| formula | space group | case | experimental value | functional | remark | result |
|---|---|---|---|---|---|---|
| C20H17N3O3 | P1 | under 0.5 GPa pressure | - | DD-PBE0 | - | computed smallest direct gap 5.355 eV |
| C3H7AsO2 | P-1 | - | - | r²SCAN+D3(BJ) | - | density 1.810 g/cm³; mean distance to the nearest neighbour 1.224 Å; lattice constant a 5.830 Å; lattice constant b 6.657 Å; lattice constant c 7.745 Å; mean distance from the As site to its 2 nearest neighbours 1.511 Å |
| BaZn2Si | P63/mmc | with the lattice vectors of BaLi2Si | - | r2SCAN | - | density of states within about 0.2 eV of the Fermi level 0.341 states/eV per atom |
| In7P4As3 | R3m | ordered R3m structure with 43% unlike-atom pairs | - | revPBE0 | - | computed smallest direct gap 1.534 eV |
| Au2CuPbTe4 | I-42m | - | - | HSE06 | - | elastic constant C33 63.22 GPa; elastic constant C44 22.93 GPa; Poisson's ratio (Hill average) 0.364; longitudinal speed of sound in a polycrystal 3.008 km/s; transverse speed of sound in a polycrystal 1.391 km/s; elastic Debye temperature 148.4 K |
| hexagonal WSi2 | P6222 | - | WSi2 (I4/mmm): volume = 13.48 Å³/atom (diffraction) | r2SCAN | - | volume 13.4 Å³/atom |
| Cs2SnF4I2 | I4/mmm | - | - | PBEsol | - | formation energy -2.18 eV/atom |
| Nb5Ir7 | Pmm2 | +1.2% [010] uniaxial strain | - | PBEsol | - | density of states within about 0.4 eV of the Fermi level 0.813 states/eV per atom; energy relative to the unstrained cell 2.675 meV/atom; uniaxial stress, positive in tension 4.721 GPa |
| Pt2AuCu2Pd3 | C2/m | - | - | N12 | - | density of states within about 0.2 eV of the Fermi level 0.811 states/eV per atom |
| Fr3RbCu4 | Pmmm | with the lattice vectors of Fr3RbAu4 | - | PBEsol | - | bulk modulus 10 GPa |
| RbCoGaF6 | P-31m | - | - | MGGAC | - | density of states within about 0.4 eV of the Fermi level 0.323 states/eV per atom; spin polarisation near the Fermi level -85.55 %; largest spin moment on one atom 2.920 μB |
| CuCoAl | P-62m | - | - | SevenNet-l3i5 (machine-learned potential) | - | volume 12.3 Å³/atom |
| HZn2PS5 | P-1 | - | - | PBEsol+D3 | - | computed smallest direct gap 2.225 eV |
| IrCu6 | R-3m | - | - | r2SCAN | - | volume 12.0 Å³/atom |
| Se | Cmme | under 3 GPa pressure | Se (P3121) at ambient pressure: band gap = 1.79 eV | HSE06+D3(BJ) | - | computed band gap 0.50 eV |
| RuCo3NiAg3 | P1 | ordered P1 structure with 53% unlike-atom pairs | - | r2SCAN | doubtful | formation energy 0.32 eV/atom |
| ZnCdMnNbO6 | P1 | ferromagnetic | - | r2SCAN | - | largest spin moment on one atom 3.387 μB |
| GdSb2O4Cl | P4/mmm | - | - | PBEsol | - | volume 15.4 Å³/atom |
| Al5As2Sb3 | R-3m | - | - | PET-OMAD-S (machine-learned potential) | - | volume 20.9 Å³/atom |
| CTe14 | R-3m | - | - | r²SCAN+rVV10+SOC | - | volume 40.0 Å³/atom |
| Pt6HfGe4 | P-6m2 | - | - | PET-OMat-S (machine-learned potential) | - | shear modulus (Hill average) 33.96 GPa; Young's modulus (Hill average) 94.91 GPa; elastic constant C11 198.8 GPa; elastic constant C12 119.3 GPa; elastic constant C13 138.9 GPa; elastic constant C33 199.5 GPa |
| GeSc2S2Te2 | Pmm2 | under 0.5 GPa pressure | - | r2SCAN | doubtful | density of states within about 0.4 eV of the Fermi level 0.075 states/eV per atom |
| In2CoNiSb2 | R3m | - | - | MACE-MPA-0 (machine-learned potential) | - | formation energy -0.11 eV/atom |
| Sn2BiSbTe5 | P1 | - | - | TM | - | computed band gap 0.00 eV |
| W4Ru3Ir | Fmm2 | - | - | vdW-DF-cx | - | density of states within about 0.2 eV of the Fermi level 0.959 states/eV per atom |
| TiTlBr6 | R-3 | - | - | MVS | - | density of states within about 0.2 eV of the Fermi level 0.396 states/eV per atom |
| Ga2Al2P3Sb | R3m | - | - | evGW0@r²SCAN | - | computed band gap 1.21 eV |
| CBr4 | C2/c | under 8 GPa pressure | - | r²SCAN+D3(BJ) | - | mean electron effective mass 1.28 m_e |
| HfZrCr4 | P-3m1 | - | - | HSE06 | - | computed band gap 0.00 eV |
| Ag12CuAu | Cmmm | -0.5% uniaxial strain along [100] | - | r2SCAN | - | computed band gap 0.00 eV |
| GaN | P63/mmc | - | GaN (P63mc): volume = 11.52 Å³/atom (diffraction) | r²SCAN+rVV10 | - | volume 15.2 Å³/atom |
| Ta6GaAl | P-6m2 | - | - | PBEsol | - | formation energy -0.01 eV/atom |